[PBEsol] Pd2HfGa (Fm-3m): heat of formation = -0.76 eV per atom
[RPBE] KNbO3 (Pm-3m): isotropic shear modulus = 109 GPa, tensile modulus (isotropic) = 267 GPa, isotropic Poisson's ratio = 0.226, C11 = 350 GPa, C12 = 69.3 GPa, C13 = 69.3 GPa; vs experiment: C11 255 GPa (cubic perovskite), C12 80 GPa (cubic, high-temperature cubic phase)
[r²SCAN] Zn3P2S8 (P-4n2): computed minimum direct band gap = 2.69 eV; vs experiment: band gap 3.12 eV (optical)
[RPBE] Cr5B3 (I4/mcm): a-axis length = 5.466 Å, unit-cell edge length c = 10.009 Å; vs experiment: a = 5.46, c = 10.64 Å (diffraction)
[vdW-DF2] MoPt2-type VPt2: spin contribution to the V magnetic moment = 0.00 Bohr magnetons
[revTPSS] ErVO4 (I41/amd): isotropic shear modulus = 52.6 GPa, tensile modulus (isotropic) = 140 GPa, isotropic Poisson's ratio = 0.332, C11 = 251 GPa, C12 = 50.2 GPa, C13 = 86.3 GPa; vs experiment: C11 256.6 GPa (Brillouin scattering), C12 53 GPa (Brillouin scattering), C13 79 GPa (Brillouin scattering)
[r²SCAN] Mn3Ta2O8 (I41/a): atomization energy per atom = 6.30 eV per atom
[rVV10] baryte (barium sulfate): isotropic shear modulus = 20.0 GPa, tensile modulus (isotropic) = 54.0 GPa, isotropic Poisson's ratio = 0.353, C11 = 99.0 GPa, C12 = 56.5 GPa, C13 = 36.4 GPa; vs experiment: shear modulus 22.8 GPa (295 K, Voigt-Reuss-Hill average of measured elastic constants), Young's modulus 57.8 GPa (barite, polycrystal, natural massive barite), Poisson's ratio 0.32 (barite, isotropic polycrystalline average)
[PBE0] cubic Zr3Al (Pm-3m): spin contribution to the Zr magnetic moment = 0.00 Bohr magnetons
[r²SCAN] beta-MgMoO4 (C2/m): V/N = 13.4 Å^3/atom; vs experiment: volume 13.23 Å³/atom (293 K, diffraction)
[PBE0] green phase BaHo2CuO5 (remark: in its own antiferromagnetic order; 4f moments left out): net magnetization = 0.00 μB/atom
[r²SCAN+D3] cubic cadmium oxide (Fm-3m): transverse optical phonon frequency at the Γ point = 274 1/cm; vs experiment: zone-centre TO phonon 270 cm⁻¹ (cubic)
[r²SCAN] orthorhombic IrGe (Pnma): a-axis length = 5.565 Å, length of lattice vector b = 3.583 Å, unit-cell edge length c = 6.280 Å; vs experiment: a = 5.6, b = 3.494, c = 6.287 Å (295 K, powder X-ray diffraction, on the paper's own axes)
[HSE06+D3] zinc-blende InSb (F-43m): heat of formation = -0.12 eV per atom; vs experiment: formation enthalpy -30.5 kJ/mol, or -0.158 eV/atom (zincblende, 300 K)
[r²SCAN+rVV10] Ti2AlC MAX phase (P63/mmc): heat of formation = -0.80 eV per atom
[HSE06] defect chalcopyrite zinc indium telluride, on the r2SCAN+rVV10 structure: computed bandgap = 1.73 eV; vs experiment: band gap 1.4 eV (indirect, photoconductivity)
[PBEsol] Ca3Al2Si3O12 (Ia-3d): a-axis length = 11.839 Å; vs experiment: a = 11.606 Å (100 K, diffraction)
[r²SCAN0] chalcopyrite manganese germanium diarsenide: spin contribution to the Mn magnetic moment = 4.40 Bohr magnetons
[BLYP] Heusler Co2TiSn: net magnetization = 0.50 μB/atom; vs experiment: saturation moment per atom 0.5 μB (low temperature compared to Tc, SQUID magnetometry)
[rev-vdW-DF2] L12 Mn3Ir (Pm-3m): spin contribution to the Mn magnetic moment = 2.50 Bohr magnetons; vs experiment: ordered moment 2.6 μB (L12 (AuCu3 type), for Mn)
[BLYP] orthorhombic La4FeSb2Se10 (Pbcm): a-axis length = 16.210 Å, length of lattice vector b = 8.280 Å, unit-cell edge length c = 14.117 Å; vs experiment: a = 15.596, b = 7.869, c = 13.96 Å (293 K, diffraction, on the paper's own axes)
[r²SCAN-L] rhombohedral AgBiP2Se6 (R-3): V/N = 27.1 Å^3/atom; vs experiment: volume 25.30 Å³/atom (293 K, diffraction)
[MACE-MPA-0 (a learned potential that was trained on PBE), at its own relaxed structure and not DFT's] cubic Laves phase ScIr2: V/N = 16.8 Å^3/atom; vs experiment: volume 16.53 Å³/atom (diffraction)
[revPBE] tetragonal Na3WO4Cl (P4/nmm): a-axis length = 7.753 Å, unit-cell edge length c = 5.516 Å; vs experiment: a = 7.518, c = 5.36 Å (293 K, diffraction)